Simulation summary

AsI3 (space group R-3), at 4 GPa by B3PW91 → calculated VBM–CBM gap 2.89 eV; vs measured: AsI3 (R-3) at ambient pressure: band gap 2.08 eV (293 K, indirect, optical absorption)
Ga1 In1 P1 Sb1 (space group R3m) by PET-OMat-S (machine-learned potential) → formation enthalpy -0.14 eV atom⁻¹
Ge1 N2 Sn1 (space group Ima2) by GGA-PBE (remark: doubtful: the differences between the cells may be largely numerical noise or rounding) → electron effective mass m* 0.27 m_0
Mn1 Te1 (space group P63/mmc) by GGA-PBEsol (remark: not the ground state) → length of lattice vector a 4.118 Å, ρ_calc 7.271 g/cm³; vs measured: a = 4.116, c = 6.661 Å (polycrystal, 4 K, neutron powder diffraction); Mn1 Te1 (hexagonal, P63/mmc): density 6 g/cm³ (298 K)